Crystal, Space group, Case, Functional, Remark, Result, expt.
Al2Hf6O, P-3m1, -, DFT-LDA, -, calculated energy band gap 0.0 eV, -
Cu9AuSn2, P4/mmm, on the lattice of Pd9AuSn2, BLYP, -, density of states within about 0.4 eV of the Fermi energy 0.328 states/eV per atom, -
Cr6InP, Pm-3, -, HSE06 hybrid DFT, -, lowest ω_opt(Γ) (< 0 if imaginary) 154.3 cm-1, -
C6H16O4P2, P-1, -, r2SCAN+D3(BJ), doubtful, harmonic average of the effective mass of holes over crystal directions 1.579 mₑ, -
CuBr2, Pa-3, -, DFT (PBEsol), -, volume per atom 21 Å3/atom, "CuBr2 (C2/m): volume = 25.58 Å³/atom (293 K, diffraction)"
C5Hf2Nb2W, R3m, -, MACE-MPA-0 (machine-learned potential), -, lowest ω_opt(Γ) (< 0 if imaginary) 59.60 cm-1, -
Mg3N4W, C2/m, "ε_biax = +1% in the (001) plane, all other strains zero", HSE06 hybrid DFT, -, electron effective mass m* 1.27 mₑ, -
HfTiMoCo, P4mm, -, DFT (PBEsol), doubtful, magnetic moment 0.1 μ_B/atom, -
Mo2Se8TaTi, P-6m2, using the TiMo2TaS8 cell parameters, rev-vdW-DF2, -, density of states within about 0.4 eV of the Fermi energy 0.370 states/eV per atom, -
Sr8RuIrO12, R-3, -, r2SCAN meta-GGA, -, volume per atom 15 Å3/atom, -
MgGa6Al, P4/mmm, -, DFT-LDA, doubtful: it includes the strain energy of another functional's geometry, formation energy from the elements 0.0 eV per atom, -
Y2ScBiS6, C2/m, -, SevenNet-0 (machine-learned potential), -, B_0 63 GPa, -
ordered SnSe1.25S0.75, Pm, -, rev-vdW-DF2, doubtful: it includes the strain energy of another functional's geometry, formation energy from the elements -0.3 eV per atom, -
AlCuHgSe3, Cm, -, SG4, -, formation energy from the elements -0.4 eV per atom, -
GeLi2Te3, Cm, ordered Cm structure, HSE06 hybrid DFT, doubtful: it includes the strain energy of another functional's geometry, E − E(Imm2 ordering) 103.0 meV per atom, -
Li3AgLu4S8, P-3m1, -, DFT (PBEsol), -, "calculated direct gap E_g,dir 1.219 eV", -